First-principles data

When Ag3Pd [Pm-3m] (on the lattice of Ag3Cu) is calculated with DFT-PBEsol (remark: doubtful), the density of states within about 0.2 eV of the Fermi energy is 0.279 states/eV per atom and the mean magnitude of the group velocity on the Fermi surface is 8.876 10⁵ m/s.

When MgBeSi2P4 [I-4, #82] is calculated with DFT (LDA), the hole eff. mass (directional harmonic avg.) is 0.367 m₀, the Hill shear modulus is 47.78 GPa, the VRH-averaged elastic modulus E is 121.7 GPa, the maximum zone-centre vibrational frequency of the computational cell is 534.4 cm⁻¹, the isotropic Poisson ratio (VRH) is 0.274 and the longitudinal acoustic velocity (polycrystalline average) is 7.944 km s⁻¹.

When ordered CdSnS1.5Se0.5 [R3m, #160] (cell parameters taken from Pb2Sn2S3Se) is calculated with PET-OMAD-S (machine-learned potential), the frequency of the lowest Γ-point optical mode (negative values denote imaginary frequencies) is -54.54 cm⁻¹.

When Na4Br2IClF4 [Amm2, #38] is calculated with DFT-HSE06 (remark: doubtful: it includes the strain energy of another functional's geometry), the E_f is -1.82 eV per atom.

When NiGaO3 [P63/mmc] (+0.5% biaxial strain in the (11-20) plane) is calculated with SevenNet-0 (machine-learned potential), the mean atomic volume is 10.4 A^3/atom.

When BaLu2S4 [Fd-3m, #227] is calculated with DFT-r2SCAN, the CBM effective mass is 0.52 m₀.

We ran r²SCAN+D3(BJ) on ordered Sr1.5Ca0.5NBr [R-3m, #166] and found that its mean high-frequency relative permittivity is 4.782 and its directionally averaged long-wavelength refractive index is 2.187.

When SrLu2O4 (strontium lutetium oxide) [Fd-3m, #227] is calculated with DFT-PBEsol, the frequency of the lowest Γ-point optical mode (negative values denote imaginary frequencies) is 78.20 cm⁻¹, the mean high-frequency relative permittivity is 3.938, the directionally averaged long-wavelength refractive index is 1.984 and the n_e − n_o is 0.000.

When BeS (beryllium sulfide) [P4_2/mnm, #136] is calculated with r²SCAN+D3(BJ)-ATM, the computed direct gap E_g,dir is 4.335 eV.

When Ag8SF6 [R-3, #148] is calculated with SG4, the Hill shear modulus is 6.64 GPa, the VRH-averaged elastic modulus E is 19.32 GPa, the elastic modulus C11 is 83.12 GPa, the elastic modulus C12 is 71.29 GPa, the elastic modulus C13 is 66.09 GPa and the elastic modulus C33 is 73.70 GPa.

When Hf2ZrAlC4 [Pmmm] is calculated with DFT-r2SCAN, the bulk modulus B_0 is 225 GPa.

We ran PET-OMAD-S (machine-learned potential) on YPtAl [P-62m, #189] and found that its E_f is -1.13 eV per atom.

When SrPtZnAl2 [I4mm, #107] is calculated with DFT-HSE06, the computed electronic band gap is 0.00 eV.

We ran DFT-PBEsol on MgPtIn [I4mm, #107] and found that its bulk modulus B_0 is 108 GPa.

We ran DFT-PBEsol on ordered Ba0.5Ca0.5 [Pmmn, #59] (cell parameters taken from BaSr) and found that its density of states within about 0.2 eV of the Fermi energy is 1.437 states/eV per atom, its mean magnitude of the group velocity on the Fermi surface is 2.166 10⁵ m/s, its isotropically averaged Drude plasma energy is 1.854 eV and its orientationally averaged ρλ figure of merit is 39.01 10⁻¹⁶ Ω m².

We ran DFT-PBEsol on BaCa2O3 [Immm, #71] and found that its hole eff. mass (directional harmonic avg.) is 0.876 m₀, its Hill shear modulus is 37.28 GPa, its VRH-averaged elastic modulus E is 97.78 GPa, its isotropic Poisson ratio (VRH) is 0.311 and its longitudinal acoustic velocity (polycrystalline average) is 5.538 km s⁻¹.

We ran DFT-PBEsol on Sr4YSc7O16 [Pm, #6] (at 4 gigapascals) and found that its mean atomic volume is 12.2 A^3/atom.

In the lab, unstrained HgCdC4N4S4 (I-4) shows a highest zone-centre phonon of 2120 cm⁻¹ (FTIR absorption). When HgCdC4N4S4 [I-4] (+3% uniaxial strain along [100]) is calculated with DFT-r2SCAN (remark: without LO-TO splitting), the ω_max(Γ) is 2199 cm⁻¹.

We ran PET-MAD-S 1.6 (machine-learned potential) on CaPd2Zn2 [I4/mmm, #139] and found that its Hill shear modulus is 21.37 GPa, its VRH-averaged elastic modulus E is 58.85 GPa, its elastic modulus C11 is 94.33 GPa, its elastic modulus C12 is 59.24 GPa, its elastic modulus C13 is 75.19 GPa and its elastic modulus C33 is 132.6 GPa.

We ran DFT-HSE06 on Nb5Ru [P4/mmm, #123] and found that its computed electronic band gap is 0.00 eV.

When AgGa2AsS2 [I-4m2] is calculated with DFT-r2SCAN, the maximum zone-centre vibrational frequency of the computational cell is 344.1 cm⁻¹.

When FeCd2Ag [P4/mmm, #123] ((001) biaxial strain, ε = +2%) is calculated with MACE-MPA-0 (machine-learned potential), the mean atomic volume is 18.1 A^3/atom.

We ran DFT-r2SCAN on Fe6ZnGe [P4/mmm, #123] ((001) biaxial strain, ε = +0.8%) and found that its out-of-plane strain ε_⊥ for the (001) orientation is -1.119 %.

When CdHgTe2 [Pmn21] (at 1 GPa) is calculated with HISS, the computed electronic band gap is 1.07 eV.